Simulation summary

DFT (r2SCAN) run on rutile-type zirconia in P42/mnm, no. 136, at 2 GPa finished: volume per atom = 12.8 A^3/atom; vs experiment: ZrO2 (P21/c) at ambient pressure: volume = 11.74 Å³/atom (diffraction)
BEEF-vdW run on Rb3SbSe4 in I-43m, no. 217 finished: effective mass of electrons = 0.49 m0
MS-PBEl run on SrAu2Al in R-3m, no. 166 finished: calculated E_g = 0.00 eV
PET-MAD-S 1.6 (machine-learned potential) run on SnSi11 in P3m1 (remark: without LO-TO splitting) finished: ω_max(Γ) = 499 1/cm
DD-RSH-CAM run on MgHgO2 in R-3m finished: calculated E_g = 4.36 eV
DFT (r2SCAN) run on MnIr in Pmma, no. 51 (remark: not the ground state; doubtful) finished: ρ_calc = 16.63 g/cm³, mean distance to the closest neighbouring atom = 2.515 Å, lattice parameter a = 4.116 Å, unit-cell parameter b = 2.638 Å, c-axis length = 4.546 Å, mean distance between the manganese site and the 12 closest atoms = 2.584 Å
PET-OMat-S (machine-learned potential) run on RhNi4Al5 in P4/mmm, no. 123 finished: elastic modulus C44 = 115.7 GPa, ν_H = 0.295, polycrystalline longitudinal sound velocity = 6.481 km/s, polycrystalline transverse sound velocity = 3.492 km/s, Θ_D (elastic) = 502.2 K
r2SCAN+D3(BJ) run on TiMoS3Se in P3m1 finished: volume per atom = 19.1 A^3/atom